Calculated properties

At the GGA-PBEsol level, Cr₄GaTl (#129) (remark: doubtful) shows a cell volume per atom of 13 Å³ per atom.
As measured, BaCu2GeS4 (P31) has a volume of 21.65 Å³/atom (diffraction). At the rSCAN level, BaCu₂GeS₄ (#121) shows a cell volume per atom of 21 Å³ per atom.
In experiments on NiSi2 (Fm-3m), the volume is 13.17 Å³/atom (diffraction). According to GFN1-xTB (tight binding), CaF2-type NiSi₂ has a cell volume per atom of 15 Å³ per atom.
At the GGA-PBEsol level, AsCdP (#5) (at 2 GPa) shows a cell volume per atom of 20 Å³ per atom.
At the SOGGA level, CaPdAs (P-6m2) shows a cell volume per atom of 20 Å³ per atom.
At the HSE12s level, In₂Ir₂MgNiZr₃ (#38) shows a cell volume per atom of 18 Å³ per atom.
At the r²SCAN level, CoNb₄Ni₃Si₄ (#6) shows a cell volume per atom of 13 Å³ per atom.
At the GGA-PBEsol level, ordered Ti₀.₂₅Zr₀.₇₅Co (#47) shows a cell volume per atom of 15 Å³ per atom.